AlO2H (Cm) / DFT-r2SCAN / modulus of rigidity (G): 65 GPa / Young's modulus: 160 GPa; vs measured: AlO2H (Pmn21): shear modulus = 145.2 GPa (single crystal, Brillouin scattering)
Ac2MgSiO6 (Fm-3m) / DFT-r2SCAN / net magnetic moment μ: 0.0 μB/atom